Computed values

compound & symmetry & case & theory & remark & result & experimental value \\
\hline
NiAg2 & Immm & - & EAM (force field) & without LO-TO splitting & highest-frequency Γ mode without LO–TO splitting 187 cm⁻¹ & - \\
NiSn$_{4}$ & Ccce & - & PBEsol & - & V/N 22.2 Å³ per atom & - \\
Au$_{3}$Ag & Pmmn & - & r²SCAN & - & theoretical density 16.53 g/cm3; mean NN distance 2.891 Å; a-axis lattice constant 4.801 Å; cell parameter along the b axis 5.838 Å; lattice constant c 5.008 Å; mean Ag-site bond distance (CN = 12) 2.917 Å & - \\
TiGeO$_{4}$ & Cmmm & +2% (100) biaxial strain, out-of-plane dimension fixed & GW (G0W0 from PBEsol) & - & calculated smallest direct gap 2.596 eV & - \\
Mo5Ag2 & Fmmm & -1.5% biaxial strain in the (001) plane & r²SCAN & - & a-axis lattice constant 3.135 Å; cell parameter along the b axis 4.265 Å; lattice constant c 33.06 Å; theoretical density 10.45 g/cm3; mean NN distance 2.646 Å; minimum distance from Ag to its nearest neighbors 2.646 Å & - \\
VS$_{2}$ & Pa$\bar{3}$ & - & PBE+D3(BJ) & - & theoretical density 3.920 g/cm3; mean NN distance 2.264 Å; a-axis lattice constant 5.798 Å; shortest V–X distance (X any atom) 2.439 Å & - \\
CaPbZrTiO$_{6}$ & Pmm2 & - & PBEsol & - & theoretical density 6.031 g/cm3; mean NN distance 2.014 Å; a-axis lattice constant 5.550 Å; cell parameter along the b axis 5.586 Å; lattice constant c 4.284 Å; mean Ca-site bond distance (CN = 4) 2.373 Å & - \\
AgZn & Pm$\bar{3}$m & same cell size and shape as AgCd & PET-OMat-S (machine-learned potential) & - & bulk modulus B 26 GPa & - \\
ReSeTe & Pm & - & LDA & - & N(E) within ~0.4 eV of E$_{F}$ 0.444 states/eV per atom & - \\
HfN & P6$_{3}$/mmc & - & PBE & - & V/N 11.6 Å³ per atom & HfN (Fm-3m): volume 11.53 Å³/atom (diffraction) \\
Y$_{2}$Sc$_{5}$InN$_{8}$ & P4/mmm & - & PBEsol & - & V/N 12.2 Å³ per atom & - \\
BiVO4 & P4/nbm & -1% biaxial strain in the (001) plane & r²SCAN & - & calculated E$_{gap}$ 1.55 eV & - \\
Ge5SiN8 & I-4 & +3% biaxial strain in the (001) plane & PBE & doubtful & total energy per atom referenced to zero strain 17.16 meV atom⁻¹ & - \\
Al6NP3Sb2 & P3m1 & - & PET-OMAD-S (machine-learned potential) & without LO-TO splitting & highest-frequency Γ mode without LO–TO splitting 693 cm⁻¹ & - \\
Mn$_{3}$Co$_{2}$Ni & P4/mmm & under biaxial strain of +1.6% in the (001) plane & LDA (VWN) & - & calculated E$_{gap}$ 0.00 eV & - \\
AuCuIn & F$\bar{4}$3m & same cell size and shape as AuAgIn & PBE & - & N(E) within ~0.2 eV of E$_{F}$ 0.428 states/eV per atom & - \\
GaB$_{3}$P$_{4}$ & Cm & - & r²SCAN & - & E$_{f}$ -0.32 eV per atom & - \\
ScCd & Pm-3m & on the lattice of ScAg & PBEsol & - & bulk modulus B 112 GPa & - \\
AsAl$_{2}$BN$_{4}$ & Pm & under biaxial strain of +1.5% in the (001) plane & PET-OMat-S (machine-learned potential) & - & V/N 9.9 Å³ per atom & - \\
tetragonal perovskite SrRuO$_{3}$ & I4/mcm & +3% [110] uniaxial strain & PBE & - & magnetic moment 0.37 μ_B/atom & SrRuO3 (Pnma): net moment 0.324 μB/atom (roughly, extrapolated to 0 K, by SQUID magnetometry, on a single crystal) \\
MgCdZn4O6 & Cm & - & MACE-MPA-0+D3(BJ) (machine-learned potential) & - & minimum optical phonon frequency ω$_{min}$ at the Γ point (imaginary modes negative) 56.43 cm⁻¹ & - \\
In$_{3}$GaSbAs$_{3}$ & Pm & under biaxial strain of -0.75% in the (001) plane & PBE+D3 & - & total energy per atom referenced to zero strain 0.987 meV atom⁻¹; mean biaxial stress (tension positive) -0.750 GPa & - \\
Zr$_{2}$Ti$_{4}$NbN$_{7}$ & R$\bar{3}$m & - & PET-OMAD-S (machine-learned potential) & - & bulk modulus B 258 GPa & - \\
GeSe & - & sheet & rev-vdW-DF2 & doubtful & calculated smallest direct gap 1.067 eV & - \\
BiSbSe3 & - & sheet, +4% biaxial strain in its plane & PBE+D3(BJ) & - & calculated E$_{gap}$ 0.38 eV & - \\
BaAl$_{2}$Te$_{4}$ & I422 & - & GW (G0W0 from PBE) & - & calculated E$_{gap}$ 2.29 eV & - \\
WTiO$_{4}$ & Cmmm & +4.5% [100] uniaxial strain & PET-OMAD-S (machine-learned potential) & - & total energy per atom referenced to zero strain 32.00 meV atom⁻¹; uniaxial stress (tension positive) 20.93 GPa & - \\
BTaC$_{2}$ & R3m & - & HSEsol+SOC & - & calculated smallest direct gap 0.758 eV & - \\
BaSn$_{2}$PAs & P4mm & pressurized to 3 GPa & LDA & doubtful & N(E) within ~0.2 eV of E$_{F}$ 0.398 states/eV per atom & - \\
InGaCdO$_{4}$ & R3m & - & PBEsol & - & V/N 12.8 Å³ per atom & - \\
HfO$_{2}$ & P4$_{2}$/nmc & - & SCAN & doubtful & directional harmonic mean hole mass ⟨1/m$_{h}$*⟩⁻¹ 1.248 m_e & - \\
MnCoP & Pnma & - & PBEsol & - & N(E) within ~0.4 eV of E$_{F}$ 0.585 states/eV per atom; spin polarization near E$_{F}$ -12.74 %; maximum spin magnetic moment on a single atom 2.318 μ_B & - \\